Calculated properties

Q: What does WC give for TaZrTi2Si4 (space group Pm)?
A: The calculated bandgap energy is 0.00 eV.

Task: estimate the DFT-PBE result for a sheet of Bi2Sb2Se2STe3.
Answer: calculated bandgap energy 0.66 eV

Task: estimate the vdW-DF result for a (111) film of Co (about 10 Å thick, with Fe for the outermost Co).
Answer: calculated bandgap energy 0.00 eV

Task: estimate the HSE06@PBE result for the (010) surface of YNbO4 (space group Imm2) (13.2 Å film).
Answer: calculated bandgap energy 5.47 eV
Measurements on bulk YNbO4 (C2/c) find a band gap of 4.4 eV (transmittance).

Q: What does HSE06@PBE give for the (10-10) surface of wurtzite AlN (space group P63mc) (16.2 Å film)?
A: The calculated bandgap energy is 4.06 eV.
When bulk AlN (P63mc) is measured, the band gap is 6.3 eV (direct).

Q: What does PBE+D3 give for phenacite-type Ge3N4?
A: The calculated bandgap energy is 2.17 eV.

Q: What does DFT-PBEsol give for Cd2 S1 Se1 (space group Pmn21)?
A: The calculated bandgap energy is 0.69 eV.

Q: What does PBE+D4 give for a (001)-oriented slab of As1 Cu1 S1 (thickness ~11 Å, Ag replacing the outermost As atoms)?
A: The calculated bandgap energy is 0.00 eV.

Task: estimate the DFT (r2SCAN) result for a two-dimensional crystal of F2 Pb1 S2 Zr1 (space group P4mm) (2 ML).
Answer: calculated bandgap energy 0.00 eV

Task: estimate the DFT-PBE result for RuPtGeSi (space group P21).
Answer: calculated bandgap energy 0.00 eV

Task: estimate the RPBE result for the (11-20) face of Mg2LaTaO6 (magnesium lanthanum tantalum oxide) (space group R-3) (film thickness 8.4 Å).
Answer: calculated bandgap energy 3.47 eV

Q: What does DFT (r2SCAN) give for tetragonal ZrO2(100) (film thickness 9.0 Å)?
A: The calculated bandgap energy is 3.49 eV.
In the lab, bulk ZrO2 (tetragonal, P42/nmc) shows a band gap of 5.8 eV.

Q: What does DFT-PBE give for the (001) surface of CrB-type CaSi (space group Cmcm) (7.7 Å film)?
A: The calculated bandgap energy is 0.00 eV.

Q: What does DFT (LDA) give for CrWMo2O12 (chromium tungsten molybdenum oxide) (space group P1)?
A: The calculated bandgap energy is 1.20 eV.

Task: estimate the DFT-PBEsol result for the (11-20) face of CuInO2 (copper indium oxide) (space group R3m) (film thickness 7.0 Å) (remark: doubtful: the gap is so narrow that the bands may be crossed or inverted).
Answer: calculated bandgap energy 0.06 eV

Q: What does PBE+rVV10L give for the (100) face of CdZn2S3 (cadmium zinc sulfide) (space group I-4m2) (film thickness 7.9 Å)?
A: The calculated bandgap energy is 1.92 eV.

Q: What does hybrid DFT (HSE06) give for Sn3Si5 (space group Pm)?
A: The calculated bandgap energy is 0.73 eV.

Q: What does HSE06@PBE give for a two-dimensional crystal of Pt1 S1 Se1?
A: The calculated bandgap energy is 2.12 eV.

Q: What does LAK give for Hf1 Nb1 O8 Sr1 Ta1 (space group Cm)?
A: The calculated bandgap energy is 3.72 eV.

Q: What does PBE+D3(BJ) give for chalcopyrite CuGaSe2(110) (film thickness 7.9 Å)?
A: The calculated bandgap energy is 1.17 eV.
In experiments on bulk CuGaSe2 (chalcopyrite, I-42d), the band gap is 1.68 eV.

Task: estimate the DFT-PBEsol result for the (010) face of Nb2Se3 (niobium selenide) (space group P21/m) (film thickness 5.2 Å).
Answer: calculated bandgap energy 0.29 eV
Experimentally, bulk Nb2Se3 (P21/m) has a band gap of 0 eV (a metal, no gap).

Task: estimate the HSE06+D3(BJ) result for rock-salt SrTe(110) (space group Fm-3m) (film thickness 9.5 Å).
Answer: calculated bandgap energy 2.51 eV
As measured, bulk SrTe (Fm-3m) has a smallest direct gap of 3.6 eV (optical spectroscopy).

Q: What does HSE06@PBE give for the (110) surface of ZrSnS4 (space group Imma) (5.1 Å film)?
A: The calculated bandgap energy is 1.92 eV.

Q: What does HSE03 give for As1 Ga3 N2 (space group Cmc21)?
A: The calculated bandgap energy is 2.18 eV.

Task: estimate the GW (G0W0@PBE) result for Si3GeC4 (space group P-43m).
Answer: calculated bandgap energy 2.38 eV

Q: What does HSE06@PBE give for MgCdAl2Ga2O8 (space group Imm2)?
A: The calculated bandgap energy is 4.45 eV.

Task: estimate the DFT-PBEsol result for Ge1 Pd2 Si1(010) (space group Pmc21) (film thickness 18.5 Å).
Answer: calculated bandgap energy 0.00 eV

Q: What does DFT-PBE give for InGa2N3 (indium gallium nitride) (space group Cmc21)?
A: The calculated bandgap energy is 0.61 eV.

Task: estimate the PBE+D3(BJ) result for a two-dimensional crystal of Sb2 Te3 (space group R-3m) (3 ML).
Answer: calculated bandgap energy 0.27 eV
Measurements on bulk Sb2 Te3 (R-3m) find a band gap of 0.3 eV (300 K).

Task: estimate the WC result for the (111) face of Al3Ag intermetallic (space group Pm-3m) (film thickness 9.4 Å).
Answer: calculated bandgap energy 0.00 eV

Task: estimate the HSE06@PBE result for B1 NaH(001) (film thickness 7.2 Å).
Answer: calculated bandgap energy 4.07 eV

Q: What does DFT (r2SCAN) give for a (100)-oriented slab of HfSi (hafnium silicide) (thickness ~14 Å, Ti replacing the outermost Hf atoms)?
A: The calculated bandgap energy is 0.00 eV.